r2SCAN run on SrMoCO₂ (P4/mmm, no. 123) finished: computed energy gap = 0.0 eV
MS-B86bl run on Pb₃LaSe₄ (Cmmm, no. 65) finished: computed energy gap = 0.0 eV
GW (G0W0 from HSE06) run on Mg2CdSn2S5 (R3m) finished: computed energy gap = 1.0 eV
HSE06 run on SnBr2 (Pnma) finished: computed energy gap = 3.1 eV; vs expt.: band gap = 3.4 eV (powder, 300 K, diffuse reflectance)
PBEsol run on CsGeTaS₅ (P1̄, no. 2), (001)-plane biaxial strain: +3.6% finished: computed energy gap = 1.1 eV; vs expt.: unstrained CsGeTaS5 (triclinic): band gap = 1.99 eV
HSE12 run on Ca₂CoNi₃ (C2/m, no. 12), +1.2% axial strain in the [010] direction finished: computed energy gap = 0.0 eV
HSE12 run on NbRu₂Zn (Fm3̄m, no. 225) finished: computed energy gap = 0.0 eV
HSE06 run on SbAl₄N₂As₃ (I4̄m2, no. 119) finished: computed energy gap = 0.0 eV
r2SCAN run on BePb₃S₃Se (Pmmm, no. 47) finished: computed energy gap = 0.0 eV
PBEsol run on LuSc₅Se₄O₄ (P1̄, no. 2) finished: computed energy gap = 0.0 eV
HSE06 run on FrRb₂TaTe₄ (I4̄2m, no. 121), I4̄2m ordering finished: computed energy gap = 2.1 eV
HSE06 run on Li₃NbO₄ (C2/m, no. 12) finished: computed energy gap = 3.8 eV
HSE06@PBE run on AlBN₂ (P4̄m2, no. 115), (110)-plane biaxial strain: -3% finished: computed energy gap = 3.8 eV
HSE06 run on 6H-ZnS, (101̄0)-plane biaxial strain: -2% finished: computed energy gap = 3.4 eV; vs expt.: unstrained ZnS (6H, P63mc): band gap = 3.84 eV
vdW-DF2 run on MnP-type NiGe, +0.75% shear deformation between [010] and [100] finished: computed energy gap = 0.0 eV
PBEsol run on NaLiV₂Se₃S (C2/m, no. 12), +3% equibiaxial strain in (001), other strain components zero finished: computed energy gap = 0.2 eV
rMGGAC run on CH₄N₂S (P4̄2₁m, no. 113) finished: computed energy gap = 4.4 eV
BEEF-vdW run on Sc6PSb5 (C2/m), on the lattice of Sc6PAs5 finished: computed energy gap = 0.0 eV
RS-DDH+SOC run on K3Na2AuO2Te (P-4m2), +2% biaxial strain in the (001) plane, other dimensions held finished: computed energy gap = 3.5 eV
HSE06 run on W3Ir (Pm-3n) finished: computed energy gap = 0.0 eV; vs expt.: W3Ir (phase not stated): band gap = 0 eV (a metal, no gap)
rVV10 run on C12H4Br4O2 (P21/c), at 2 GPa finished: computed energy gap = 0.8 eV
HSE06 run on SrAg₂Pt (Cmcm, no. 63), in the unit cell of SrMg₂Pt finished: computed energy gap = 0.0 eV
rSCAN run on Nb₂O₅ (C2/m, no. 12), +1.12% shear deformation between [100] and [010] finished: computed energy gap = 3.1 eV; vs expt.: Nb2O5 (phase not stated): band gap = 3.4 eV (n-type)
HISS run on Hf3Zr3Ta2N2 (Fmmm) finished: computed energy gap = 0.0 eV